First-principles data

Ca4Fe3O9 (space group Cm) | r²SCAN | volume: 11.9 Å³ per atom
Sm₁₂Sc₁₄Pt₇ (space group Fm3̄) | r²SCAN (remark: 4f moments left out; the magnetic order is undecided) | largest atomic moment: 1.10 μB | magnetisation: 0.05 T | size of the spin polarisation at Fermi level: 13 %
Mg3SnP2Te2 (space group P-4m2) | r²SCAN | density: 3.65 g/cm³ | energy above competing phases: 45 meV/atom | cohesive energy: 3.16 eV/atom
LaMnSi₂ (space group Cmcm) | GGA-PBEsol (remark: the magnetic order is undecided) | net magnetic moment: 0.46 μB per atom [experiment: net moment = 0.45 μB/atom (extrapolated to infinite field, at 4.2 K, by magnetic measurements, on a polycrystal)]
BaB₄O₇ (space group C2) | G0W0@r2SCAN | computed excess of the least direct gap over the band gap by G0W0, before the exciton: 0.19 eV
Cu₃(NH₃)₄Br₄ (space group I4/m) | HSE | largest atomic moment: 0.69 μB | magnetisation: 0.00 T | lead of parallel spins over the best other order: 0.0 meV per magnetic atom
Cs2AgSbBr6 double perovskite (space group Fm-3m) | r²SCAN | formation energy: -1.25 eV per atom
Lu₃TaO₄N₂ (space group P1) | HSE | formation energy: -2.83 eV per atom